| formula | symmetry | system | theory | remark | result | observed |
|---|---|---|---|---|---|---|
| hexagonal LaBr3 | - | - | DFT (r2SCAN) | - | volume 31.8 Å^3/atom | volume = 30.98 Å³/atom (diffraction) |
| B2 CsI | - | - | vdW-DF-cx | - | longitudinal wave velocity vl 2.29 km/s; transverse acoustic velocity 1.37 km/s; θD 126 K | longitudinal speed of sound = 2.225 km/s (CsCl type, 286 K, Hill average from single-crystal constants, ultrasonic pulse), transverse speed of sound = 1.276 km/s (CsCl type, 286 K, Hill average from single-crystal constants, ultrasonic pulse), Debye temperature = 115 K (from elastic constants) |
| chalcopyrite CdSnAs2 | - | - | RPBE | - | unit cell dimension a 6.291 Å; lattice parameter c 12.312 Å | a = 6.09, c = 11.94 Å |
| Ba2YInTe5 | Cmc21 | - | DFT (PBE) | - | formation energy from the elements -1.33 eV per atom | - |
| NaCl-type CeN | - | - | vdW-DF3-opt2 | - | volume 15.9 Å^3/atom | volume = 15.73 Å³/atom (diffraction) |
| tetragonal CuFeS2 | I-42d, tetragonal | - | DFT (PBEsol) | - | calculated E_gap 0.00 eV | band gap = 0.53 eV (chalcopyrite) |
| orthorhombic BeSiN2 | Pna21 | on the r2SCAN structure | AFQMC | in a supercell of 16 atoms, carried to the infinite crystal by the RPA | volume 8.4 Å^3/atom | volume = 8.36 Å³/atom (diffraction) |
| 312 MAX phase Ti3GeC2 | - | - | rVV10 | the same as without the splitting, since it is a metal in rVV10 | maximum phonon frequency at Γ with the non-analytical term correction 643 cm^-1 | - |
| hexagonal HoMnO3 | P6_3cm, hexagonal | - | rev-vdW-DF2 | - | formation energy from the elements -2.85 eV per atom | - |
| monoclinic KPb2Cl5 | P2_1/c, monoclinic | - | r2SCANh | it relaxed far from the starting structure | elastic modulus C33 40.4 GPa; elastic modulus C44 12.7 GPa; elastic modulus C66 15.2 GPa | - |
| rock-salt RbCl | Fm-3m, cubic | - | r2SCAN+D3 | - | static εr 4.6 | static permittivity = 4.89 (rock-salt, 300 K) |
| orthorhombic ZnAs | Pbca, orthorhombic | using the r²SCAN-relaxed structure | G0W0@r2SCAN | - | calculated Eg^dir 1.33 eV | - |
| BaSm2Ti4O12 | Pm | - | PBE0 | - | volume 12.1 Å^3/atom | - |
| zinc-blende AlP | F-43m, cubic | - | rev-vdW-DF2 | - | TO phonon frequency at Γ 431 cm^-1 | zone-centre TO phonon = 439 cm⁻¹ (sphalerite, 298 K) |
| tetragonal Mn2Sb | P4/nmm | - | r2SCAN+D3 | D3 may have made this false | volume 19.0 Å^3/atom | volume = 18.17 Å³/atom (diffraction) |
| CrCl2 | Pnnm | - | PBE+D3 | D3 may have made this false | formation energy from the elements -1.07 eV per atom | formation enthalpy = -395 kJ/mol (orthorhombic) |